Computed values

Q: What does hybrid DFT (HSE06) give for the (11-20) facet of greenockite (CdS) (8.4 Å thick film)?
A: The ionization potential is 6.76 eV.
When CdS (P63mc) is measured, the ionisation energy is 7.26 eV (photoemission).

Q: What does revPBE give for Ni?
A: The volume is 11.1 Å³/atom.
Experiment gives it a volume of 10.94 Å³/atom (diffraction).

Q: What does PET-OMAD-S+D3(BJ) (machine-learned potential) give for Cd3ZnTe3Se (Amm2)?
A: The bulk modulus is 50 GPa.

Q: What does rev-vdW-DF2 give for a neutral W vacancy (VW) in WMoSeTe3 (P3m1) (24-site supercell, all Δμ = 0 relative to the elemental phases)?
A: The formation energy is 2.96 eV.

Q: What does MACE-MPA-0 (machine-learned potential) give for LaY3P4 (I4/mmm)?
A: The volume is 24.0 Å³/atom.

Q: What does GLLB-SC give for Zn6P3I2Br (P31m) (remark: doubtful)?
A: The hole mass (harmonic mean over directions) is 0.286 m_e.

Q: What does DFT (r2SCAN) give for a Co-for-Fe substitution (CoFe) in a sheet of H2FeO2 (site fraction 1/7)?
A: The lattice constant a is 3.188 Å, the height between the outermost atoms is 4.035 Å and the mean distance from the doped site to its 6 nearest neighbours is 2.128 Å.

Q: What does DFT (PBE) give for AlN(10-10) (5.4 Å thick film)?
A: The electron affinity is 3.16 eV.
Experimentally, AlN (P63mc) has an electron affinity of 1.9 eV.

Q: What does HSEsol give for BiGaO3 (R3c)?
A: The theoretical widest gap near the Fermi level is 4.226 eV and the theoretical gap between filled and empty levels is 4.226 eV.

Task: estimate the DFT (PBE) result for C54 TiSi2 (Fddd).
Answer: volume 14.2 Å³/atom
Measurements on it find a volume of 14.14 Å³/atom (diffraction).

Task: estimate the MACE-MPA-0 (machine-learned potential) result for MoW3Pt6Au6 (I4mm).
Answer: volume 16.7 Å³/atom

Task: estimate the RPBE result for a Ga-for-Ge substitution (GaGe) in CeNi2Ge2 (I4/mmm) (doped with 25% gallium).
Answer: density of states within about 0.4 eV of the Fermi level 1.952 states/eV per atom

Task: estimate the DFT-LDA result for the (11-20) surface of Al2NP (P3m1) (5.2 Å film).
Answer: electron affinity 4.17 eV

Q: What does DFT (PBEsol) give for LaCu2Sn2(100) (P4/nmm) (4.5 Å thick film)?
A: The theoretical band gap is 0.00 eV.

Task: estimate the r2SCAN+rVV10 result for ZrSnS4 (P2/m) (remark: doubtful: the gap is so narrow that the bands may be inverted).
Answer: hole mass (harmonic mean over directions) 0.629 m_e

Task: estimate the DFT (PBEsol) result for the (11-20) surface of ZrTiVN3 (P3m1) (6.1 Å film).
Answer: mean distance to the nearest neighbour 1.987 Å, distance between the film's outermost nuclei 4.656 Å and shortest distance between two atoms 1.873 Å